DFT results

PBEsol run on Hg5S3Te2 (I-4m2, No. 119) finished: compression modulus = 52 GPa
CHGNet 0.3.0 (machine-learned potential) run on A15 Mo3Sn (Pm-3n) (remark: without LO-TO splitting) finished: highest optical phonon frequency at Γ = 168 1/cm
optB88-vdW run on LaPdAl (P-6m2, No. 187) finished: near-Fermi-level density of states (DOS, window half-width ≈ 0.2 eV) = 0.865 states/eV per atom, avg. Fermi velocity vF = 4.125 10⁵ m/s
PET-MAD-S 1.6 (machine-learned potential) run on dipotassium oxide (K2O) (P42/mnm, No. 136) (remark: without LO-TO splitting) finished: highest optical phonon frequency at Γ = 277 1/cm
BLYP run on Ca4BiTe2Cl (I4/mmm) (remark: doubtful: it includes the strain energy of another functional's geometry) finished: formation enthalpy = -1.61 eV per atom
r²SCAN run on Ba4Si3GeO12 (P1, No. 1) finished: formation enthalpy = -3.04 eV per atom
r²SCAN run on MgZn4SeTe4 (Imm2, No. 44) (remark: without LO-TO splitting) finished: highest optical phonon frequency at Γ = 304 1/cm
r²SCAN+D3(BJ) run on CoAsO4 (C2/m, No. 12), (100) biaxial strain, ε = -2.4% (remark: without LO-TO splitting) finished: highest optical phonon frequency at Γ = 724 1/cm
r²SCAN run on Cu2CdPbS2Se2 (C2, No. 5) finished: d_min(Se–first shell) = 2.444 Å, distance from selenium to the furthest atom in its first coordination sphere = 2.704 Å
N12 run on Mn2Ge2STe3 (R3m, No. 160) (remark: not the ground state; doubtful) finished: near-Fermi-level density of states (DOS, window half-width ≈ 0.2 eV) = 0.590 states/eV per atom
PET-OMat-S (machine-learned potential) run on Hf3ZrCN3 (Pm-3m, No. 221), (110) biaxial strain, ε = -0.8% finished: cell volume per atom = 11.9 Å^3/atom
r²SCAN+SOC run on SrIr2O6 (P-31m, No. 162) (remark: doubtful: the run may have ended in a false, metastable or unconverged electronic or spin state) finished: near-Fermi-level density of states (DOS, window half-width ≈ 0.2 eV) = 0.360 states/eV per atom, maximum local spin moment = 0.145 Bohr magnetons, maximum absolute site-resolved orbital moment m_orb = 0.013 Bohr magnetons
r²SCAN run on BaCaW2S8 (I-4, No. 82) (remark: doubtful: the cell and its end members may not have kept one structure) finished: E_mix (ref. BaWS4 and CaWS4, both I41/a) = 13.66 meV atom⁻¹
r²SCAN-L run on Cs5AgCl4 (I4/mmm, No. 139) finished: effective mass of electrons = 0.42 m0
r²SCAN+D3(BJ) run on In2AlGaO6 (Cm, No. 8) finished: highest zone-center phonon frequency of the computed cell = 796.0 1/cm, E_mix (ref. InAlO3 and InGaO3, both Cmc21) = 2.063 meV atom⁻¹
LDA run on Sb4O2S2TeSe (Cm, No. 8), under uniaxial strain of +2% in the [010] direction, other dimensions fixed finished: calculated smallest direct gap = 0.734 eV
RPA@r²SCAN run on Cr4In (I4/m, No. 87) finished: formation enthalpy = 0.20 eV per atom
MACE-MPA-0 (machine-learned potential) run on TiNb2Al2 (P4/mbm, No. 127) finished: modulus of rigidity (Hill average) = 82.74 GPa, Hill Young's modulus EH = 215.8 GPa, second-order elastic constant C11 = 285.6 GPa, second-order elastic constant C12 = 112.6 GPa, second-order elastic constant C13 = 156.6 GPa, second-order elastic constant C33 = 228.3 GPa
SCAN run on Cs4Zn2SnSi (Amm2, No. 38) finished: calculated bandgap = 0.68 eV
GFN1-xTB (tight binding) run on Ag2PbBr4 (C2/m), +0.75% biaxial strain in the (010) plane (remark: doubtful: it relaxed to a cell whose proportions differ from the given one's by over 8%) finished: lowest q = 0 optical phonon frequency ν_opt (minus sign if imaginary) = 30.04 1/cm
r²SCAN+D3(BJ)-ATM run on CaSnAs2 (I-42d, No. 122) finished: effective mass of electrons = 0.18 m0
SOGGA run on In2Al2N3As (Pm, No. 6), (001) biaxial strain, ε = -2% finished: near-Fermi-level density of states (DOS, window half-width ≈ 0.2 eV) = 0.141 states/eV per atom, E_strain = 8.362 meV atom⁻¹, avg. in-plane stress (+ = tension) = -4.312 GPa
r²SCAN0 run on FeTaO4 (I-4m2), -2.4% biaxial strain in the (001) plane finished: calculated bandgap = 4.64 eV
LDA run on Heusler YCu2In (Fm-3m) finished: cell volume per atom = 16.8 Å^3/atom; vs expt.: volume = 17.98 Å³/atom (diffraction)
HSE12s run on Ca4Sc6O13 (I-43m, No. 217) finished: Poisson's ratio (Voigt–Reuss–Hill average) = 0.367, longitudinal wave speed cL in a polycrystal = 6.525 km s⁻¹, transverse sound velocity vt of the polycrystalline aggregate = 2.993 km s⁻¹, θD^el = 384.5 K
TPSS run on Ga3BN4 (P-43m, No. 215) finished: cell volume per atom = 10.0 Å^3/atom
LDA run on Hf3Pt3Ge2C (I-4m2, No. 119), fixed Ti3Pt3Ge2C cell finished: calculated bandgap = 0.49 eV
r²SCAN run on δ-gallium(III) oxide, pressure: 3 GPa finished: cell volume per atom = 9.8 Å^3/atom; vs expt.: Ga2O3 (C2/m) at ambient pressure: volume = 10.44 Å³/atom (273 K, diffraction)
r²SCAN run on SrIrZn2 (Cm, No. 8) finished: a = 7.534 Å, b lattice parameter = 4.357 Å, c-axis length = 5.939 Å, D_calc = 7.717 g/cm^3, mean nearest-neighbour distance = 2.664 Å, average distance from Zn to its 6 nearest neighbors = 2.584 Å
SevenNet-l3i5 (machine-learned potential) run on Cu3Sn4 (C2/m, No. 12), fixed Au3Sn4 cell finished: lowest q = 0 optical phonon frequency ν_opt (minus sign if imaginary) = 30.66 1/cm
PET-OMat-S (machine-learned potential) run on Ba3In2As3P (C2, No. 5), pressure: 3 GPa finished: cell volume per atom = 30.5 Å^3/atom
r²SCAN run on BeCdSSe (Pmc21, No. 26) finished: lowest q = 0 optical phonon frequency ν_opt (minus sign if imaginary) = 52.40 1/cm, average electronic part of the relative permittivity = 5.691, static refractive index n(0) averaged over directions = 2.386